First-principles data

1. B11 TiAg [P4/nmm], K dopant on a Ti site, 1 of 16 replaced: r²SCAN lattice constant a 2.920 Å, lattice constant c 8.315 Å, average distance from the impurity site to the 12 nearest atoms 3.046 Å, atomic volume change ΔΩ/Ω0 3.405 %
2. Co1 Hf1 In1 Ir1 [F-43m], Rh_{Co} defect, 1/8 substitution: GGA-PBEsol lattice constant a 6.346 Å, average distance from the impurity site to the 8 nearest atoms 2.777 Å, atomic volume change ΔΩ/Ω0 0.637 %
3. SrAg6Zn6 [C2/m]: r²SCAN lattice constant a 10.67 Å, b lattice parameter 9.259 Å, lattice constant c 5.160 Å
4. Au5 Pd6 Zn1 [Immm]: GGA-PBEsol lattice constant a 4.081 Å, b lattice parameter 7.445 Å, lattice constant c 12.21 Å
5. La8 N1 P3 S3 [R-3m], Cl_{S} defect, 1/6 substitution: r²SCAN lattice constant a 8.403 Å, lattice constant c 20.26 Å, average distance from the impurity site to the 6 nearest atoms 3.034 Å, atomic volume change ΔΩ/Ω0 0.038 %
6. Ta4Ir5Zn [P4/mmm]: r²SCAN lattice constant a 2.901 Å, lattice constant c 18.33 Å
7. L12 CrPt3 [Pm-3m], Cu_{Pt} defect, 1/24 substitution: r²SCAN lattice constant a 3.886 Å, average distance from the impurity site to the 12 nearest atoms 2.715 Å, atomic volume change ΔΩ/Ω0 -0.618 %
8. Rh, Sn_{Rh} defect, 1/27 substitution: r²SCAN lattice constant a 3.824 Å, average distance from the impurity site to the 12 nearest atoms 2.728 Å, atomic volume change ΔΩ/Ω0 1.489 %
9. Ge2 Hf1 O8 Ti1 [Pm]: HSE lattice constant a 4.542 Å, b lattice parameter 2.986 Å, lattice constant c 9.141 Å, ∠(a, c) of the conventional cell 90.09 °
10. Mn1 Pt9 Zr2 [P4/mmm]: r²SCAN lattice constant a 3.994 Å, lattice constant c 11.93 Å
11. Ni3 Si2 Zr1 [P6/mmm], Mo_{Zr} defect, 1/6 substitution: r²SCAN lattice constant a 4.933 Å, lattice constant c 3.621 Å, average distance from the impurity site to the 18 nearest atoms 2.958 Å, atomic volume change ΔΩ/Ω0 -1.355 %
12. Ca3In4Ge2 [P31m]: r²SCAN lattice constant a 7.610 Å, lattice constant c 4.539 Å
13. Rh3Ni [Pm-3m]: r²SCAN lattice constant a 3.744 Å
14. FeNi14Si [P4/mmm]: r²SCAN lattice constant a 4.939 Å, lattice constant c 6.936 Å
15. Ca3 Pt4 Si2 [C2/m]: r²SCAN lattice constant a 10.60 Å, b lattice parameter 4.248 Å, lattice constant c 8.379 Å
16. B4 Nb1 Ti2 [Immm], Zr_{Nb} defect, 1/5 substitution: r²SCAN lattice constant a 3.069 Å, b lattice parameter 3.308 Å, lattice constant c 13.84 Å, average distance from the impurity site to the 12 nearest atoms 2.472 Å, atomic volume change ΔΩ/Ω0 1.105 %
17. Ag2 Be1 Se4 Si1 [I-4], Te_{Se} defect, 1/16 substitution: HSE lattice constant a 5.934 Å, lattice constant c 10.35 Å, average distance from the impurity site to the 4 nearest atoms 2.604 Å, atomic volume change ΔΩ/Ω0 1.484 %
18. C2 N2 Ni1 S2 [C2/m]: r2SCAN+rVV10 lattice constant a 10.40 Å, b lattice parameter 3.610 Å, lattice constant c 6.065 Å [measured: a = 10.507, b = 3.619, c = 6.163 Å (1.5 K, neutron powder diffraction, on the paper's own axes)]
19. Sr4Pd2Au [R-3m]: r²SCAN lattice constant a 5.307 Å, lattice constant c 26.06 Å, D_calc 5.959 g/cm³, average nearest-neighbor distance 3.250 Å, average distance from Sr to its 5 nearest neighbors 3.251 Å
20. TlSe-type InGaTe2, Pd_{In} defect, doped with 6.25% palladium: r²SCAN lattice constant a 8.459 Å, lattice constant c 6.783 Å, average distance from the impurity site to the 10 nearest atoms 3.369 Å, atomic volume change ΔΩ/Ω0 -1.922 %
21. Al1 Cu1 Hf1 Rh1 [F-43m]: r²SCAN lattice constant a 6.226 Å
22. Mg5 S4 Se1 [I4/mmm], Au_{Mg} defect (next to 2 S and 4 Se), 1/25 substitution: r²SCAN lattice constant a 3.715 Å, lattice constant c 26.54 Å, average distance from the impurity site to the 6 nearest atoms 2.701 Å, atomic volume change ΔΩ/Ω0 0.607 %
23. Zn3Ta2O8 [C2/c], Hg substituting for Zn (site 2 of 2), 1 in 6: r²SCAN lattice constant a 8.994 Å, b lattice parameter 8.481 Å, lattice constant c 9.531 Å, average distance from the impurity site to the 4 nearest atoms 2.220 Å, atomic volume change ΔΩ/Ω0 2.723 %
24. Ta5Te2, sheet: r²SCAN lattice constant a 3.458 Å, out-of-plane distance between the outermost atoms 9.203 Å
25. Sr2SnO4 [Cmce], Pb substituting for Sn, 1 in 4: HSE lattice constant a 5.786 Å, b lattice parameter 12.56 Å, lattice constant c 5.849 Å, atomic volume change ΔΩ/Ω0 2.502 %
26. Co2FeSi [Fm-3m], W substituting for Fe, 1 in 8: r²SCAN lattice constant a 5.630 Å, average distance from the impurity site to the 8 nearest atoms 2.490 Å, atomic volume change ΔΩ/Ω0 1.760 %
27. Cd3 S2 Te1 [Cm], Cl_{S} defect (site 4 of 4), 1/12 substitution: r²SCAN lattice constant a 16.11 Å, b lattice parameter 4.358 Å, lattice constant c 10.26 Å, average distance from the impurity site to the 4 nearest atoms 2.823 Å, atomic volume change ΔΩ/Ω0 1.918 %
28. Cr1 Hf2 N3 [P-3m1], Fe_{Cr} defect, 1/8 substitution: r²SCAN lattice constant a 3.160 Å, lattice constant c 14.87 Å, average distance from the impurity site to the 6 nearest atoms 2.229 Å, atomic volume change ΔΩ/Ω0 0.416 %
29. Au1 Cu1 [P-3m1]: r²SCAN lattice constant a 2.787 Å, lattice constant c 8.874 Å
30. AlB2-type ScB2 [P6/mmm], Mg substituting for Sc, 1 in 8: r²SCAN lattice constant a 3.134 Å, lattice constant c 3.526 Å, average distance from the impurity site to the 12 nearest atoms 2.540 Å, atomic volume change ΔΩ/Ω0 -0.545 %
31. Au4Cu3Zn [C2/m], Ni substituting for Cu (next to 8 Au and 4 Zn), 1 in 12: GGA-PBEsol lattice constant a 5.630 Å, b lattice parameter 5.628 Å, lattice constant c 7.809 Å, average distance from the impurity site to the 12 nearest atoms 2.730 Å, atomic volume change ΔΩ/Ω0 -0.274 %
32. In3 La12 Mg1 [P4/mmm]: r²SCAN lattice constant a 5.099 Å, lattice constant c 20.28 Å